Simulation summary

HSE06 predicts that KPdTaSe3 [Cmcm] has a theoretical band gap of 0.00 eV.

HSE06 gives YCu2BS4 [I-42m] a theoretical band gap of 0.87 eV.

r2SCAN+U+rVV10 predicts that CoThI6 [P-31c] has a theoretical band gap of 2.23 eV.

r2SCAN predicts that LiNiO2 [P-1] has a theoretical band gap of 0.00 eV. In the lab, LiNiO2 (R-3m) shows a band gap of 0.4 eV (powder).

DD-RSH-CAM with spin-orbit coupling gives alpha-stannous sulfide [Pnma, no. 62] a theoretical band gap of 1.31 eV. Measurements on SnS (Pnma) find a band gap of 1.09 eV (orthorhombic, 300 K, direct).

HSE06 gives SiONH [P32] a theoretical band gap of 6.55 eV.

rev-vdW-DF2 predicts that tetragonal thallium indium selenide [I4/mcm, no. 140] has a theoretical band gap of 0.60 eV. Experimentally, TlInSe2 (I4/mcm) has a band gap of 1.18 eV (300 K, optical absorption edge).

HSE06 gives tetragonal lithium tetrathioantimonate (Li3SbS4) [I-42m, no. 121] a theoretical band gap of 3.33 eV.